ordered CdS0.5Te0.5 (#156), V(S)^{0}, under -0.75% of biaxial strain in the (0001) plane (on the ordered crystal's own axes), 36-atom cell, from the pure elements by PBEsol → formation enthalpy 2.6 eV
(100) NiFe surface (#12), 16.5 Å film by PBE → magnetic moment 1.7 Bohr magnetons per atom
Pd3P2S8 (#164), As(P), 1 in 4 by HSE06@PBE → calculated largest eigenvalue gap in the neighborhood of the Fermi level 2.526 eV, calculated energy gap between occupied and unoccupied states 2.526 eV; vs experiment: undoped Pd3P2S8 (trigonal, P-3m1): optical gap = 2.2 eV (approximate)
rutile-type CaBr2 (P42/mnm), (001) surface, 6.6 Å film by PBEsol+D3 → valence band maximum below the vacuum level 6.2 eV
InAlAsSb (R3m), (11-20) surface, 6.5 Å film by PBE+D3 (remark: doubtful: it includes the strain energy of another functional's geometry) → surface formation energy 0.7 J/m^2
W3MoSe7Te (#8), V(Se)^{0} (site 5 of 7), 24-atom cell, from the pure elements by rev-vdW-DF2 (remark: doubtful: it includes the strain energy of another functional's geometry) → formation enthalpy 3.5 eV
tetragonal PbTiO3, V(Pb)^{0}, 30-atom cell by PBEsol → average outward relaxation of the first-neighbor shell around the defect 0.200 Å, largest displacement of a host atom 0.558 Å
CoNi3Si4 (#6), Al(Ni) (site 2 of 3), under +2% of biaxial strain in the (100) plane (on the ordered crystal's own axes), 16.7% Al by LDA → mean density of states in a window of roughly ±0.4 eV centred on E_F 0.333 states/eV per atom
Fe2SSe (P4mm), sheet, 2 layers by PBEsol (remark: doubtful) → mean density of states in a window of roughly ±0.2 eV centred on E_F 0.623 states/eV per atom
beta-Ga2O3 (C2/m), (100) surface, 17.9 Å film by PBEsol → E_vac − E_CBM 4.9 eV; vs experiment: electron affinity = 4 eV (single crystal, (100) face, photoemission spectroscopy)
(11-20) Pb3S2Se surface (#164), 8.4 Å film by PBEsol → calculated minimum direct band gap 1.215 eV
Sc2YAlSi4O14 (#5) by PBEsol → conduction-band effective mass 5.04 mₑ
IrCoNiSi6 (#107) by r2SCAN → mean density of states in a window of roughly ±0.2 eV centred on E_F 0.285 states/eV per atom
zinc-blende BP (#216) by PBE → cell volume per atom 12 Å3/atom; vs experiment: volume = 11.77 Å³/atom (diffraction)
ZrN (P63/mmc), (10-10) surface, 5.5 Å film by PBEsol → WF 3.9 eV; vs experiment: ZrN (Fm-3m): work function = 3.9 eV
willemite-II Si3N4, O(N), 1 in 16 by rSCAN (remark: doubtful: it includes the strain energy of another functional's geometry) → substitution energy 1.3 eV
InGaAlN3 (#156), N(i)^{0}, 36-atom cell by PBE → total magnetic moment per cell 0.998 μ_B, maximum spin magnetic moment on a single atom 0.408 μ_B
(11-20) CsCrS2 surface (#166), 5.5 Å film by r2SCAN → maximum spin magnetic moment on a single atom 2.944 μ_B
cubic perovskite CsSnCl3 by PBEsol → conduction-band effective mass 0.14 mₑ
Gd2O3 (#167) by PBEsol → maximum spin magnetic moment on a single atom 6.778 μ_B
(100) TiTaSiGe surface (#31), 7.0 Å film by PET-MAD-S 1.6 (machine-learned potential) → surface formation energy 1.8 J/m^2
PbTiSe3 (#160), Nb(Ti), 14.3% Nb by rev-vdW-DF2 → mean density of states in a window of roughly ±0.4 eV centred on E_F 0.475 states/eV per atom
Rb2AgSbI6 (#123) by PBEsol → cell volume per atom 42 Å3/atom
Mo3Se4S2, two-dimensional crystal by PBE → avg. NN distance r_NN 2.469 Å, thickness between the outermost atoms 3.443 Å, lattice parameter a 5.666 Å, average distance from Se to its 3 nearest neighbors 2.545 Å, average distance from S to its 3 nearest neighbors 2.407 Å
LuOF (R-3m), (0001) surface, 6.2 Å film by PBEsol+D3(BJ) → calculated minimum direct band gap 5.061 eV
LaB6 (#221) by PBEsol → mean density of states in a window of roughly ±0.4 eV centred on E_F 0.131 states/eV per atom
(11-20) ordered Sc0.75Al0.25N surface (#166), 7.8 Å film by PW91 → calculated minimum direct band gap 0.279 eV
ZrSnS3Se (P3m1), neutral S vacancy (site 2 of 3), 24-atom cell by B3LYP (remark: doubtful: the moment doesn't fit the electron count, so bands are partly filled on this k-mesh) → calculated largest eigenvalue gap in the neighborhood of the Fermi level 0.703 eV, calculated energy gap between occupied and unoccupied states 0.000 eV, total magnetic moment per cell 1.481 μ_B, maximum spin magnetic moment on a single atom 0.184 μ_B
CdHgIr2O6 (#38) by PBE → average distance from Hg to its 8 nearest neighbors 2.618 Å
(001) LiF surface, 16.0 Å film by rSCAN → E_vac − E_CBM 0.4 eV; vs experiment: LiF (Fm-3m): electron affinity = 1 eV (nanostructure, 15 nm nanocrystalline film on Si(001), not epitaxial, (e)
Tl3Cl2I (P-6m2), (11-20) surface, 6.9 Å film by PBE0@PBE → calculated minimum direct band gap 3.955 eV
fcc Sn by PBE → cell volume per atom 28 Å3/atom; vs experiment: Sn (I41/amd): volume = 27.05 Å³/atom (diffraction)